Simulation summary

When Ca2SrAsBr3 (P4/mmm) is calculated with PET-OMat-S (machine-learned potential), the shear modulus (Hill average) is 21.10 GPa, the Young's modulus (Hill average) is 51.87 GPa, the highest zone-centre vibration of the computed cell is 169.5 cm⁻¹, the energy of mixing from Ca3AsBr3 and Sr3AsBr3 in the Pm-3m structure is 16.43 meV/atom, the Poisson's ratio (Hill average) is 0.229 and the longitudinal speed of sound in a polycrystal is 4.109 km/s.

When the (010) surface of MoPt2-type VPt2 (Immm) (7.6 Å film) is calculated with PBE, the theoretical band gap is 0.0 eV.

When the (010) facet of Bi4PO4Cl (C2/m) (7.7 Å thick layer) is calculated with PBEsol, the mean distance to the nearest neighbour is 2.272 Å, the distance between the film's outermost nuclei is 6.000 Å and the shortest distance between two atoms is 2.068 Å.

When a free-standing 2D crystal of ZnSnSe2 (R3m) (thickness of 3 layers) is calculated with PBE+D3(BJ), the mean distance to the nearest neighbour is 2.561 Å, the height between the outermost atoms is 20.56 Å and the mean spacing of the layers is 7.841 Å.

We ran PBEsol on the (100) facet of RuWNb2N3 (Imm2) (4.2 Å thick layer) and found that its density of states within about 0.2 eV of the Fermi level is 0.708 states/eV per atom.

We ran PBEsol on Cu3Al (P21/m) and found that its shortest distance between two atoms is 2.475 Å.

When the neutral tin vacancy in SnCu3 (P6_3/mmc) (24-site supercell) is calculated with LDA, the density of states within about 0.4 eV of the Fermi level is 0.290 states/eV per atom.

When the neutral molybdenum vacancy (site 2 of 2) in Mo2Ta2SSe7 (P3m1) (36-atom supercell, elemental reference states) is calculated with PBEsol (remark: doubtful: it includes the strain energy of another functional's geometry), the formation energy is 5.3 eV.

We ran PBE on HgZn7Se8 (Pm) and found that its volume is 24 Å³/atom.

We ran SevenNet-l3i5+D3(BJ) (machine-learned potential) on a free-standing 2D crystal of 2H ε-gallium selenide (thickness of 4 layers) and found that its cleavage energy is 0.3 J/m2.

When the neutral nitrogen vacancy in Ti2N2O (Cmc2_1) (30-atom supercell, elemental reference states) is calculated with PBE, the formation energy is 3.8 eV.

When a free-standing 2D crystal of tin monoxide (SnO) (Pmn2_1) (thickness of 3 layers) is calculated with PBE0@PBE, the ionization potential is 5.9 eV. Experiment gives SnO (P4/nmm) an ionisation energy of 4.65 eV (film, p-type, measured in air, photoelectron spectroscopy in air).

When a free-standing 2D crystal of Sn2Hf2S3Se5 (Cm) (thickness of 2 layers) is calculated with r²SCAN+rVV10 (remark: doubtful), the ionization potential is 6.3 eV.

When Sn substituting for Ga in LiPtGa2 (Fm-3m) (1 in 16) is calculated with AM05 (remark: doubtful: it includes the strain energy of another functional's geometry), the substitution energy is 0.6 eV.

We ran PBE on the (100) surface of PdNiGeSi (Pmn21) (10.3 Å film) and found that its density of states within about 0.2 eV of the Fermi level is 0.364 states/eV per atom.

We ran LDA+SOC on W2Nb2S7Se (Pm) and found that its theoretical band gap is 0.0 eV.

When phosphorus on the tellurium site (site 2 of 3) in ordered GaTe0.75Se0.25 (P3m1) (1/12 substitution) is calculated with LDA (remark: doubtful: it includes the strain energy of another functional's geometry), the substitution energy is 0.6 eV.

When the (010) facet of HgCd2MgSe4 (Cm) (8.6 Å thick layer) is calculated with HSE06@PBE, the theoretical smallest direct gap is 2.197 eV.

We ran MACE-MPA-0 (machine-learned potential) on Al2GaAsSb2 (Imm2) and found that its bulk modulus is 54 GPa.

When the (100) surface of YCrO3 (Pnma) (11.2 Å film) is calculated with LDA (remark: not the ground state), the electron affinity is 4.0 eV.

We ran r2SCAN on the (010) facet of niobium(V) oxide (Nb2O5) (Pmmn) (12.8 Å thick layer) and found that its mean distance to the nearest neighbour is 1.859 Å, its distance between the film's outermost nuclei is 11.02 Å and its shortest distance between two atoms is 1.779 Å.

When SnHfTi2S8 (C222) is calculated with PBEsol (remark: doubtful: it includes the strain energy of another functional's geometry), the formation energy is -1.0 eV/atom.

We ran PBE on the (001) facet of Zn2MgO3 (Immm) (9.0 Å thick layer) and found that its theoretical band gap is 0.7 eV. In experiments on Zn2MgO3 (alloy, P63mc), the band gap is 3.99 eV (film, optical transmission).

When the (10-10) surface of wurtzite MgO (P63mc) (14.3 Å film) is calculated with MS2 (remark: doubtful: it includes the strain energy of another functional's geometry), the surface energy is 1.5 J/m2. As measured, MgO (Fm-3m) has a surface energy of 1.2 J/m² (experimental).